Calculated properties

hexagonal β-CuCNS; r2SCAN; hole effective mass (harmonic mean over directions): 0.789 m₀
BaRh2B2 (space group I4/mmm, no. 139); r2SCAN; theoretical density: 6.921 g/cm^3; average nearest-neighbor distance ⟨d_NN⟩: 2.374 Å; length of lattice vector a: 3.912 Å; length of lattice vector c: 11.44 Å; average Rh-site bond length (4 nearest neighbors): 2.101 Å; vs experiment: a = 3.915 Å
BeCu2GeS4 (space group Aem2); PBEsol (remark: doubtful); hole effective mass (harmonic mean over directions): 0.879 m₀
Ti4MoWSe2Te10 (space group Cm), -1% uniaxial strain along [010]; HSE06; calculated bandgap energy: 0.00 eV
Na2SrSiSe4 (space group I-42m, no. 121); MVS; calculated bandgap energy: 3.16 eV
Mo2Hf2C3 (space group R3m, no. 160); PBEsol; calculated bandgap energy: 0.00 eV
ordered Ga0.625Al0.375Se0.625S0.375 (space group P3m1, no. 156); HSE06+D3; length of lattice vector a: 3.683 Å; length of lattice vector c: 32.64 Å; theoretical density: 3.986 g/cm^3; average nearest-neighbor distance ⟨d_NN⟩: 2.402 Å; shortest Ga nearest-neighbour distance: 2.357 Å; longest Ga bond length in the first coordination shell: 2.496 Å
LuCu2Si (space group Cmcm, no. 63); r2SCAN; mean atomic volume: 15.5 Å³ per atom
NaGeBiTe3 (space group P3m1, no. 156), -1% [0001] uniaxial strain; HSE06; calculated bandgap energy: 1.32 eV
rutile VO2 (space group P42/mnm, no. 136), sheared by +1.5% between the [001] and [100] axes; PBEsol; net magnetization: 0.33 μB per atom
Rh7Au (space group Fm-3m, no. 225); BLYP; calculated bandgap energy: 0.00 eV
MnFeCo2Pt4 (space group Pmm2); PBEsol; ΔE_f: -0.18 eV/atom
Co4AgTi5 (space group P4/mmm); PET-OMat-S (machine-learned potential); ΔE_f: -0.30 eV/atom
Ag3PS4 (space group Pmn21, no. 31); r2SCAN; calculated direct band gap: 1.592 eV; vs experiment: band gap = 2.43 eV (powder, diffuse reflectance)
Na5CoSeO2 (space group P4/mmm, no. 123); r2SCAN; maximum atom-resolved spin moment: 1.846 μB
MgHf2Pt4Zn (space group R-3m), -1.2% uniaxial strain along [0001]; PBEsol; mean atomic volume: 16.3 Å³ per atom
SnSb2Te4 (space group R-3m, no. 166), -1.5% [1-100] uniaxial strain; evGW0@r2SCAN; calculated direct band gap: 0.409 eV
Ga2Al4P5As (space group P3m1, no. 156), ε_biax = -3% in the (0001) plane; HSE06; lowest photon energy hν with α ≥ 10 μm⁻¹: 3.931 eV; reflectance (589 nm): 23.94 %; index of refraction n for 589 nm light: 2.916; extinction coefficient at 589 nm: 0.000; index of refraction n for 193 nm light: 2.350; extinction coefficient at 193 nm: 3.086
Sr2NiPd (space group P63/mmc); MACE-MPA-0 (machine-learned potential); ΔE_f: -0.31 eV/atom
CsCrTe2 (space group R3m, no. 160); LDA; m_e*: 0.57 m₀
Fe3Pt2Ni (space group C2/m, no. 12), at 3 GPa; PBEsol; calculated bandgap energy: 0.00 eV
CeAu2Ga2 (space group I4/mmm, no. 139), lattice parameters set to CeAu2Si2 values; PBEsol; spin polarization near E_F: 51.57 %
Rh5Ni2 (space group I4/mmm, no. 139); r2SCAN; mean density of states in a window of roughly ±0.2 eV centred on E_F: 1.271 states/eV per atom; spin polarization near E_F: -16.75 %; maximum atom-resolved spin moment: 0.820 μB
SrPd2SnP (space group I4mm, no. 107), ε_biax = -2.4% in the (001) plane; r2SCAN; mean atomic volume: 20.3 Å³ per atom